CoGaGe₂ (P2/c) by r²SCAN → volume per atom 15.5 Å³/atom
Sc₆Ir₂B (Fm3̄m) by r²SCAN → volume per atom 18.8 Å³/atom
Cu₃BeFe₈O₁₆ (C2) by r2SCAN+U → volume per atom 10.3 Å³/atom
Zr₂(CN₂)N₂ (P3̄m1) by r²SCAN → volume per atom 12.6 Å³/atom
HoNiPb5 (Cmcm) by r²SCAN → volume per atom 26.2 Å³/atom
Sr2OTe (Cmcm) by r²SCAN → volume per atom 28.5 Å³/atom
BiCuTiO4 (Pmc21) by r2SCAN+rVV10 → volume per atom 14.0 Å³/atom
Pd₂HfO₆ (Pmn2₁) by r²SCAN → volume per atom 11.2 Å³/atom
Y₂NiSiO₆ (Pca2₁) by r2SCAN+U → volume per atom 12.1 Å³/atom
Au4PCl (P-1) by r2SCAN+rVV10 → volume per atom 21.1 Å³/atom
BaIrO3 (Pm-3m) by r²SCAN → volume per atom 13.1 Å³/atom [experimental value: volume 13.79 Å³/atom (diffraction)]
LiMnAs (F-43m) by r²SCAN → volume per atom 18.0 Å³/atom [experimental value: LiMnAs (P4/nmm): volume 18.72 Å³/atom (diffraction)]